Computed values

1. HMnO2 (space group P2_1/c, #14), uniaxial strain ∥ [100]: +1.5%: DFT-LDA total magnetic moment per atom 0.5 μB/atom
2. IrAgCd4Al2 (space group R3m), at 5 GPa: DFT (PBEsol) V/N 18 Å³ per atom
3. InGe (space group F-43m, #216), under 4 GPa: DFT (PBEsol) V/N 26 Å³ per atom
4. SrZn2Sb2 (space group P-3m1, #164): MACE-MPA-0 (machine-learned potential) V/N 28 Å³ per atom [observed: volume 27.06 Å³/atom (diffraction)]
5. Na3NbO8 (space group I-42m, #121): DFT (PBEsol) (remark: doubtful) c lattice constant 7.755 Å
6. WTaAl10 (space group P312, #149): DFT-LDA V/N 15 Å³ per atom
7. wurtzite Si0.5Ge0.5 (space group P6_3mc, #186): DFT (r2SCAN) structural energy difference relative to the I-4m2 form 20.31 meV atom⁻¹
8. CdMnPI (space group Cm, #8), -1% (001) biaxial strain: DFT (PBEsol) maximum local spin moment 3.184 μ_B, E_strained − E_unstrained 0.751 meV atom⁻¹, avg. in-plane stress (+ = tension) -0.518 GPa
9. Ga3V3N8 (space group P-6, #174): SevenNet-0 (machine-learned potential) single-crystal elastic constant C44 19.85 GPa
10. 2H-WSe2 (space group P63/mmc), -3% biaxial strain in the (0001) plane: GW (G0W0 from PBE) theoretical band gap 1.2 eV [observed: unstrained WSe2 (layer-type, P63/mmc): band gap 1.2 eV]
11. wurtzite GaN (space group P63mc): DFT (PBEsol) a 3.183 Å, c lattice constant 5.185 Å, crystallographic density D_x 6.113 g/cm³, ⟨d_NN⟩ 1.946 Å [observed: a = 3.189, c = 5.186 Å (wurtzite, single crystal, 5e+19 carriers per cm³, 298 K, high-pressure grown platelets), density 6.15 g/cm³ (wurtzite, 300 K)]
12. stannite Cu2HgGeS4 (space group I-42m), +2.25% biaxial strain in the (001) plane: DFT-LDA lowest zone-center optical phonon frequency (negative if imaginary) 43.51 cm-1
13. Ge2As2Te5 (space group P-3m1), +3% biaxial strain in the (0001) plane: rev-vdW-DF2 V/N 28 Å³ per atom
14. ordered TaMoS2.5Se1.5 (space group Pm, #6), +1.5% shear, axes [100] and [010]: DFT-LDA (remark: doubtful) DOS near E_F (about ±0.4 eV) 0.465 states/eV per atom
15. Ni2AsBr (space group P-6m2, #187): DFT (r2SCAN) V/N 16 Å³ per atom
16. PtS (space group P4_2/mmc, #131), -0.75% (001) biaxial strain: PBE0@PBE theoretical E_g (direct) 2.390 eV [observed: unstrained PtS (P42/mmc): optical gap 0.8 eV (300 K, direct)]
17. TaW5 (space group Cmmm, #65), under 3 GPa: DFT (PBE) V/N 16 Å³ per atom
18. CoNi3Si8 (space group Cmmm), +1.5% uniaxial strain along [010]: PET-MAD-S 1.6 (machine-learned potential) V/N 13 Å³ per atom
19. ScAlO3, nanosheet: DFT (PBEsol) (remark: doubtful) hole effective mass (harmonic mean over directions) 8.677 mₑ
20. MgLiSn (space group F-43m): PBE+D3(BJ) K_0 36 GPa
21. RhCo (space group R-3m, #166), +3% (0001) biaxial strain: WC total magnetic moment per atom 1.2 μB/atom
22. Pb2HfSnO6 (space group Pmm2): MACE-MPA-0 (machine-learned potential) lowest zone-center optical phonon frequency (negative if imaginary) -61.96 cm-1
23. Al4O5 (space group Cmcm, #63): DFT (PBE) V/N 10 Å³ per atom
24. N2PCl (space group P3m1): DFT-LDA V/N 11 Å³ per atom
25. Fe2CoNi (space group P4/mmm, #123), uniaxial strain ∥ [001]: +1%: DFT-LDA V/N 11 Å³ per atom
26. Fe2Au3 (space group I4/mmm, #139): EAM (force field) single-crystal elastic constant C44 63.63 GPa
27. ordered InSe0.75S0.25 (space group P3m1, #156), -1% (0001) biaxial strain: PBE+D3(BJ) strain perpendicular to the (0001) plane 0.771 %
28. W3TaS2Se6 (space group P3m1): DFT (PBE) (remark: doubtful: the average over energy may be far from the value at the Fermi level itself, and can even change the other way) DOS near E_F (about ±0.4 eV) 0.194 states/eV per atom
29. delafossite PdCoO2 (space group R-3m, #166): optB88-vdW V/N 11 Å³ per atom
30. GeSSe (space group P3m1, #156): DFT-LDA V/N 20 Å³ per atom
31. LaTaO4 (space group P-4m2): DFT-LDA V/N 12 Å³ per atom [observed: LaTaO4 (Cmc21): volume 13.63 Å³/atom (diffraction)]
32. GdRu2Ge2 (space group I4/mmm, #139), +1% biaxial strain in (001), no Poisson relaxation: DFT (PBEsol) DOS near E_F (about ±0.2 eV) 0.567 states/eV per atom, spin polarization near the Fermi level -7.86 %, maximum local spin moment 6.801 μ_B, E_strained − E_unstrained 3.155 meV atom⁻¹, avg. in-plane stress (+ = tension) 3.136 GPa